DFT results

| Compound | Space group | Case | Functional | Remark | Result | experiment |
|---|---|---|---|---|---|---|
| N$_2$TiV$_2$Zr | Pm, #6 | - | HSE06 | doubtful: it includes the strain energy of another functional's geometry | formation energy -1.12 eV/atom | - |
| InSc$_3$Zn$_2$ | P4/mmm, #123 | - | r2SCAN | - | resistivity from phonons at 300 K (in the basal plane) 22.79 μΩ cm; resistivity from phonons at 300 K (along c) 42.98 μΩ cm; electron-phonon coupling constant λ 0.189; electrons' mean free path at 300 K 7.120 nm | - |
| As$_3$KMg$_4$ | R$\bar{3}$m, #166 | fixed KMg$_4$Sb$_3$ cell | HSE06 | - | computed smallest direct gap 0.864 eV | - |
| B3GaP4 | P3m1 | - | PBEsol | - | formation energy -0.23 eV/atom | - |
| LiS$_2$ | P2$_1$/c, #14 | - | r2SCANh | - | computed smallest direct gap 1.382 eV | - |
| ScNbO4 | C2/m | - | r2SCAN | - | mean electron effective mass 1.03 m_e | - |
| S$_8$TaV$_2$W | Pmm2, #25 | biaxially strained by +1.6% in the (010) plane | r2SCAN | - | density of states within about 0.4 eV of the Fermi level 0.278 states/eV per atom; spin polarisation near the Fermi level -29.22 %; largest spin moment on one atom 1.302 μB | - |
| Ga$_2$In$_2$P$_3$Sb | Amm2, #38 | - | PET-MAD-S 1.6 (machine-learned potential) | - | lowest optical phonon at the zone centre (negative if imaginary) 41.67 cm⁻¹ | - |
| MoIrGeSi | Cmmm | - | LDA | - | computed band gap 0.00 eV | - |
| Ti2NbV2Fe | C2/m | -3% biaxial strain in the (100) plane | HSE06 | doubtful: the average over energy may be far from the value at the Fermi level itself, and can even change the other way | density of states within about 0.2 eV of the Fermi level 0.466 states/eV per atom | - |
| CoPTa$_2$ | Amm2, #38 | - | SevenNet-0 (machine-learned potential) | doubtful: it relaxed to a cell whose proportions differ from the given one's by over 8% | lowest optical phonon at the zone centre (negative if imaginary) 80.35 cm⁻¹ | - |
| Ca2PdAu | Fm-3m | - | AM05 | without LO-TO splitting | highest zone-center phonon frequency 214 cm-1 | - |
| PtPd | P-6m2 | - | PET-OMAD-S (machine-learned potential) | - | bulk modulus 236 GPa | - |
| AgLi2LaP2 | P-3m1 | +3% uniaxial strain along [0001] | PET-MAD-S 1.6 (machine-learned potential) | - | energy relative to the unstrained cell 5.241 meV/atom; uniaxial stress, positive in tension 3.058 GPa | - |
| Ag$_2$Bi$_3$In$_4$Ni$_2$Sb | C2, #5 | - | r2SCAN | - | computed band gap 0.00 eV | - |
| AsInNSb | R3m, #160 | - | vdW-DF-C09 | - | computed band gap 0.00 eV | - |
| MgAgGaSe2S | P1 | - | LDA | doubtful: it includes the strain energy of another functional's geometry | formation energy -0.71 eV/atom | - |
| Ca$_2$F$_6$Sr | P$\bar{3}$1m, #162 | - | PET-MAD-S 1.6+D3(BJ) (machine-learned potential) | - | shear modulus (Hill average) 22.32 GPa; Young's modulus (Hill average) 59.05 GPa; elastic constant C11 105.0 GPa; elastic constant C12 56.66 GPa; elastic constant C13 48.87 GPa; elastic constant C33 48.25 GPa | - |
| RbNaPtF6 | P312 | - | HSE06 | - | lowest optical phonon at the zone centre (negative if imaginary) 54.50 cm⁻¹ | - |
| CrTa$_4$ | R$\bar{3}$m, #166 | - | LDA | - | density of states within about 0.2 eV of the Fermi level 1.158 states/eV per atom | - |
| SrCa2Ga | P4/mmm | - | r2SCAN+rVV10 | - | formation energy -0.22 eV/atom | - |
| SiP | R-3m | at 4.5 GPa | LDA | - | volume 17.9 Å³/atom | SiP (Cmc21) at ambient pressure: volume = 20.64 Å³/atom (293 K, diffraction) |
| Mg$_2$P$_2$Zn | P3m1, #156 | fixed Mg$_2$ZnAs$_2$ cell | HISS+SOC | - | computed smallest direct gap 2.139 eV | - |
| La$_2$NSc$_2$Sn$_2$ | I4/mmm, #139 | - | rSCAN | - | density of states within about 0.2 eV of the Fermi level 0.866 states/eV per atom | - |
| NiSn$_2$ | Fm$\bar{3}$m, #225 | - | r2SCAN | - | volume 20.2 Å³/atom | - |
| Cs2KLa3Se6 | C2/m | - | PBEsol | doubtful | mean electron effective mass 0.51 m_e | - |
| MgBe2SeS2 | Cc | +2.4% uniaxial strain along [001] | SG4 | - | energy relative to the unstrained cell 2.890 meV/atom; uniaxial stress, positive in tension 2.252 GPa | - |
| Si3CGe2 | I-4m2 | -2.4% uniaxial strain along [110] | LDA | - | density of states within about 0.2 eV of the Fermi level 0.082 states/eV per atom; energy relative to the unstrained cell 4.241 meV/atom; uniaxial stress, positive in tension -3.247 GPa | - |
| BaCdGaPd | R3m, #160 | fixed BaPdInGa cell | PBEsol | - | density of states within about 0.2 eV of the Fermi level 0.606 states/eV per atom; mean Fermi velocity 4.912 10⁵ m/s | - |
| AlGaN$_2$ | P$\bar{4}$m2, #115 | at p = 2.5 GPa | r2SCAN | - | change in volume -1.191 % | - |
| magnesium polonide | F$\bar{4}$3m, #216 | - | HSE06 | - | formation energy -0.79 eV/atom | - |
| Hf$_2$Te$_6$Ti | P$\bar{3}$m1, #164 | - | rVV10 | - | bulk modulus 31 GPa | - |